First-principles data

Crystal	Space group	Case	Functional	Remark	Result	experiment
Ta2VC3	Immm	-	PBEsol	-	density of states within about 0.2 eV of the Fermi level 0.423 states/eV per atom	-
manganese phosphorus trisulfide	C2/m, #12	under biaxial strain of +1% in the (001) plane	LDA	-	volume 18.8 Å³ per atom	-
L12 Ni3Mn	-	-	MACE-MPA-0 (machine-learned potential)	-	volume 11.4 Å³ per atom	volume = 11.60 Å³/atom (diffraction)
Ti2SiGe	Pmmm	at 20 GPa	r²SCAN	-	volume 13.4 Å³ per atom	-
BeMnSbCl	Cm	-	rev-vdW-DF2	-	net moment 0.00 μB per atom	-
ordered Hf0.5Ti0.5S2	I4_1/amd, #141	-	MACE-MPA-0+D3(BJ) (machine-learned potential)	-	lowest optical phonon at the zone centre (negative if imaginary) -36.40 cm⁻¹	-
ordered AlP0.6As0.4	R3m, #160	-	PET-OMat-S (machine-learned potential)	without LO-TO splitting	top optical phonon 456 cm⁻¹	-
Ag2Cu3InSn2	Pm, #6	-	MACE-MPA-0 (machine-learned potential)	without LO-TO splitting	top optical phonon 174 cm⁻¹	-